Calculated properties

## RbMgH2F in P4/mmm
PET-OMAD-S (machine-learned potential) results
mean atomic volume: 13.5 A^3/atom

## Sc6N3SO2 in C2/m
r²SCAN results
mean atomic volume: 12.3 A^3/atom

## Li2AgBiS4 in I-42m
MACE-MPA-0 (machine-learned potential) results
mean atomic volume: 23.3 A^3/atom

## Cu2ZnICl3 in Cm
LDA results
mean atomic volume: 22.4 A^3/atom

## MgAs4 in P21/c
r2SCANh results
mean atomic volume: 23.3 A^3/atom
observed: MgAs4 (P41212): volume 22.91 Å³/atom (diffraction)

## RbAsH2 in Imm2
LDA results
mean atomic volume: 21.4 A^3/atom

## H2Mg2O3 in P-3m1
PBEsol+D3(BJ) results
mean atomic volume: 8.1 A^3/atom

## Rb2NaRhI4Br2 in C2/m
GGA-PBEsol results
mean atomic volume: 37.2 A^3/atom

## LiRuPdIn in F-43m
HSE results
mean atomic volume: 15.0 A^3/atom

## La2PdCuGe2 in P-6m2, +1.6% axial strain in the [1-100] direction
HISS results
mean atomic volume: 22.8 A^3/atom

## BaSr3ZnCd in Amm2
r²SCAN results
mean atomic volume: 40.6 A^3/atom

## Ba3SiSeS3O in R3m
r2SCAN+D3(BJ)-ATM results
mean atomic volume: 28.4 A^3/atom

## RbKNaP in P63mc
r²SCAN results
mean atomic volume: 32.2 A^3/atom

## MgHfN2 in R-3m
PET-OMAD-S (machine-learned potential) results
mean atomic volume: 11.1 A^3/atom

## Pd2In in Fd-3m
GGA-PBEsol results
mean atomic volume: 17.2 A^3/atom

## TiNiCu2 in P4/nmm
GGA-PBEsol results
mean atomic volume: 12.2 A^3/atom

## Hf2CdC in R3m
GGA-PBEsol results
mean atomic volume: 17.1 A^3/atom

## Pt4Al in I4/m
HSE results
mean atomic volume: 14.9 A^3/atom

## Hg2SeTe in P3m1, +0.75% uniaxial strain along [1-100]
r²SCAN results
mean atomic volume: 32.6 A^3/atom

## Ca2Cu4SeS3 in Cm
PET-MAD-S 1.6 (machine-learned potential) results
mean atomic volume: 17.8 A^3/atom

## PtS in R3m
r²SCAN results
mean atomic volume: 17.0 A^3/atom
observed: PtS (P42/mmc): volume 18.36 Å³/atom (diffraction)

## Ga4TeSeS2 in Cm
PET-OMat-S+D3(BJ) (machine-learned potential) results
mean atomic volume: 24.7 A^3/atom

## ScSeCl in F-43m
HSE results
mean atomic volume: 22.5 A^3/atom

## NbSi4C2Ge3 in Imm2
MACE-MPA-0 (machine-learned potential) results
mean atomic volume: 16.4 A^3/atom